Simulation summary

Calculations on AsFrZn [P-6m2] with PBEsol (remark: without LO-TO splitting) yield an ω$_{max}$(Γ) of 227 1/cm.

Calculations on a (10-10) film of PtAg5 (about 13 Å thick ({11-20} on the underlying hexagonal axes), with Hg for the outermost Ag) with HISS yield an electron work function of 4.1 eV.

With r2SCAN, we obtain for SSe$_2$TeZn$_4$ [Pm] (remark: doubtful: it includes the strain energy of another functional's geometry) an enthalpy of formation of -0.8 eV atom⁻¹.

Calculations on a (10-10)-oriented Ag$_2$S$_6$SeV$_3$ surface [P-62m] (9.4 Å film) with r2SCAN (remark: doubtful) yield an average nearest-neighbor distance of 2.355 Å, a distance between the top and bottom atomic planes of the slab of 8.170 Å and a minimum atomic pair distance r$_{min}$ of 2.240 Å.

With PBEsol, we obtain for CuRh$_4$Zr$_5$ [P4/mmm] a mean atomic volume of 17 A^3/atom.

Calculations on an Y$_\text{Hf}$ center in HfMn$_4$V [F-43m] (1 in 4) with PBEsol yield a lattice constant a of 6.734 Å, an avg. dopant–NN distance (16 neighbors) of 2.865 Å and a per-atom volume change ΔV/V$_0$ of 1.606 %.

Calculations on Pb$_6$STe$_5$ [P-3m1] with r2SCAN yield a mean atomic volume of 33 A^3/atom.

With r2SCAN+D3(BJ)-ATM, we obtain for an Ir$_\text{Sn}$ center in alpha-PbO2-type O$_2$Sn [Pbcn] (1 in 8) a net μ$_{spin}$ per cell of 1 Bohr magnetons and a maximum spin magnetic moment on a single atom of 0.551 Bohr magnetons.

With r2SCAN, we obtain for the (010) surface of Rb4NiO4 [C2/m] (6.3 Å film) a surface energy σ of 0.4 J m-2.

Experimentally, Ba2CoCu2O2S2 (I4/mmm) has an ordered moment of 4.45 μB (for Co, powder neutron diffraction). With HSE06, we obtain for Ba$_2$CoCu$_2$O$_2$S$_2$ [I4/mmm] a maximum spin magnetic moment on a single atom of 2.602 Bohr magnetons.

With PET-OMAD-S (machine-learned potential), we obtain for CuPd$_{12}$PtTa$_2$ [I4/mmm] an enthalpy of formation of -0.4 eV atom⁻¹.

With r2SCAN+D3(BJ)-ATM+SOC, we obtain for a Ta$_\text{Sc}$ center in Ag$_2$SbSc [P4/mmm] (1 in 8) a DOS near E$_F$ (about ±0.4 eV) of 0.317 states/eV per atom.